Simulation summary

AlInO3 (space group P63/mmc), Ti substituting for Al, 1 in 8 by DFT (PBEsol) → lattice constant a 3.276 Å, lattice constant c 11.95 Å, mean distance from the doped site to its 5 nearest neighbours 1.931 Å, change in volume per atom 1.801 %
Ba$_2$IrO$_4$, (001) film, about 13 Å thick (on the ordered crystal's own axes) by DFT (LDA) → lattice constant a 3.962 Å, mean distance to the nearest neighbour 2.189 Å, height between the outermost atoms 10.58 Å
rhombohedral GST-124 (space group R$\bar{3}$m, #166) by DFT (r2SCAN) → lattice constant a 4.293 Å, lattice constant c 39.30 Å [experimental value: a = 4.25, c = 41 Å (selected-area electron diffraction)]
rhombohedral ordered Sn$_{0.25}$Si$_{0.75}$ (space group R$\bar{3}$m, #166) by DFT (r2SCAN) → lattice constant a 4.046 Å, lattice constant c 39.82 Å
YNi2Si2 (space group I4/mmm), Sb substituting for Si, 1 in 10 by DFT (PBEsol) → lattice constant a 3.970 Å, lattice constant c 9.511 Å, mean distance from the doped site to its 5 nearest neighbours 2.510 Å, change in volume per atom 3.009 %
monoclinic CdSnSi$_2$O$_6$ (space group C2/c, #15) by DFT (r2SCAN) → lattice constant a 10.66 Å, lattice constant b 9.181 Å, lattice constant c 5.440 Å, density 4.950 g/cm³, mean distance to the nearest neighbour 1.749 Å, β of the conventional cell 105.0 °
hexagonal InAu$_2$Bi (space group P$\bar{6}$m2, #187) by DFT (PBEsol) → lattice constant a 4.404 Å, lattice constant c 5.611 Å, density 12.64 g/cm³, mean distance to the nearest neighbour 2.823 Å, shortest distance between two atoms 2.742 Å
monoclinic Mg$_5$ZnO$_6$ (space group C2/m, #12) by DFT (PBEsol) → lattice constant a 15.50 Å, lattice constant b 2.986 Å, lattice constant c 5.168 Å
tetragonal ScSi$_2$NbO$_8$ (space group I$\bar{4}$m2, #119) by DFT (PBEsol) → lattice constant a 6.488 Å, lattice constant c 5.916 Å, density 4.295 g/cm³, mean distance to the nearest neighbour 1.704 Å, mean distance from Si to its 4 nearest neighbours 1.631 Å
rhombohedral WSTe (space group R3m, #160) by r2SCAN+D3(BJ) → lattice constant a 3.347 Å, lattice constant c 19.83 Å, density 8.894 g/cm³, mean distance to the nearest neighbour 2.522 Å, mean spacing of the layers 6.611 Å
monoclinic ScAl$_3$O$_6$ (space group Cm, #8) by DFT (r2SCAN) → lattice constant a 10.81 Å, lattice constant b 2.926 Å, lattice constant c 6.337 Å
ordered In₀.₂₅Ga₀.₂₅Al₀.₅N (space group P4̄2m, #111), Ge atom occupying a Ga lattice site, under +1% of biaxial strain in the (001) plane, 1 in 4 by DFT (PBEsol) → lattice constant a 4.607 Å, lattice constant c 4.515 Å, mean distance from the doped site to its 4 nearest neighbours 1.916 Å, change in volume per atom 0.518 %
orthorhombic HfSnGe$_2$O$_8$ (space group Cmm2, #35) by DFT (r2SCAN) → lattice constant a 6.488 Å, lattice constant b 6.527 Å, lattice constant c 6.113 Å
Pb2HfTiO6 (space group Pmm2), V substituting for Ti, 1 in 4 by DFT (PBEsol) → lattice constant a 4.009 Å, lattice constant b 7.912 Å, lattice constant c 4.225 Å, mean distance from the doped site to its 5 nearest neighbours 1.912 Å, change in volume per atom -0.053 %
orthorhombic BaPbTi$_2$O$_6$ (space group Pmm2, #25) by DFT (PBE) → lattice constant a 3.908 Å, lattice constant b 7.801 Å, lattice constant c 4.599 Å, density 6.352 g/cm³, mean distance to the nearest neighbour 2.025 Å, mean distance from Ti to its 5 nearest neighbours 1.950 Å
cubic NaFe$_4$Sb$_{12}$ (space group Im$\bar{3}$, #204), Mn$_\text{Fe}$, 1 in 8 by DFT (PBEsol) → lattice constant a 9.094 Å, mean distance from the doped site to its 6 nearest neighbours 2.598 Å, change in volume per atom 0.688 %
CrMoCN (space group P-6m2) by DFT (PBEsol) → lattice constant a 2.767 Å, lattice constant c 10.84 Å, density 8.040 g/cm³, mean distance to the nearest neighbour 2.057 Å, shortest distance between two atoms 2.016 Å
ordered InTe$_{0.5}$Se$_{0.5}$, As$_\text{Te}$ in a sheet, 1 in 9 by DFT (PBEsol) → lattice constant a 4.100 Å, height between the outermost atoms 5.556 Å, mean distance from the doped site to its 3 nearest neighbours 2.619 Å, change in area per atom -2.276 %
rhombohedral manganous sulfide (space group R$\bar{3}$m, #166) by DFT (PBE) → lattice constant a 3.645 Å, lattice constant c 8.825 Å
tetragonal Th$_2$SiGeO$_8$ (space group I$\bar{4}$m2, #119), B$_\text{Ge}$, 1 in 4 by DFT (r2SCAN) → lattice constant a 7.178 Å, lattice constant c 6.366 Å, mean distance from the doped site to its 4 nearest neighbours 1.489 Å, change in volume per atom -1.993 %
hexagonal Ta$_3$AlC$_2$ (space group P6$_3$/mmc, #194) by DFT (r2SCAN) → lattice constant a 3.090 Å, lattice constant c 19.21 Å [experimental value: a = 3.09, c = 19.15 Å (MAX phase)]
trigonal InGa$_2$Al$_3$Sb$_6$ (space group P3m1, #156), Mg$_\text{Ga}$ (site 2 of 2), 1 in 6 by DFT (PBE) → lattice constant a 4.458 Å, lattice constant c 21.83 Å, mean distance from the doped site to its 4 nearest neighbours 2.799 Å, change in volume per atom 0.341 %
P2-sodium cobalt oxide (space group P6$_3$/mmc, #194) by DFT (PBE) → lattice constant a 2.924 Å, lattice constant c 10.48 Å
monoclinic InGaAl₂SbAs₃ (space group Pm, #6) by DFT (PBEsol) → lattice constant a 7.238 Å, lattice constant b 4.147 Å, lattice constant c 7.240 Å
InAlSbAs (space group Pmm2) by DFT (PBE) → lattice constant a 4.345 Å, lattice constant b 4.392 Å, lattice constant c 6.203 Å, density 4.748 g/cm³, mean distance to the nearest neighbour 2.615 Å, mean distance from Al to its 4 nearest neighbours 2.611 Å
fluorite-type strontium difluoride by DFT (PBEsol) → lattice constant a 5.757 Å, density 4.372 g/cm³, mean distance to the nearest neighbour 2.493 Å, shortest distance between two atoms 2.493 Å [experimental value: a = 5.79 Å (CaF2 type), density = 4.24 g/cm³ (fluorite)]
bcc indium metal by DFT (PBE) → lattice constant a 3.816 Å, density 6.861 g/cm³, mean distance to the nearest neighbour 3.305 Å, mean distance from In to its 8 nearest neighbours 3.305 Å [experimental value: In (distorted ccp, I4/mmm): density = 7.31 g/cm³]
orthorhombic ordered Mg$_{0.75}$Hg$_{0.25}$O (space group Cmmm, #65) by DFT (PBE) → lattice constant a 6.365 Å, lattice constant b 8.903 Å, lattice constant c 3.138 Å
trigonal WMoSSe$_3$ (space group P3m1, #156), Bi$_\text{Mo}$, 1 in 4 by PBE+D3(BJ) → lattice constant a 3.352 Å, lattice constant c 12.42 Å, mean distance from the doped site to its 6 nearest neighbours 2.703 Å, change in volume per atom 5.146 %
trigonal TiSnS$_3$Se (space group P3m1, #156) by PBE+D3(BJ) → lattice constant a 3.575 Å, lattice constant c 11.61 Å
cubic ordered Al$_{0.75}$Ga$_{0.25}$N (space group Pm$\bar{3}$m, #221), Mg$_\text{Ga}$, 1 in 4 by DFT (PBEsol) → lattice constant a 4.098 Å, mean distance from the doped site to its 6 nearest neighbours 2.087 Å, change in volume per atom 0.249 %
rhombohedral NaLiNb$_2$O$_6$ (space group R3, #146), N$_\text{O}$ (3-fold site), 1 in 24 by DFT (PBEsol) → lattice constant a 5.350 Å, lattice constant c 13.84 Å, mean distance from the doped site to its 3 nearest neighbours 2.125 Å, change in volume per atom 0.783 %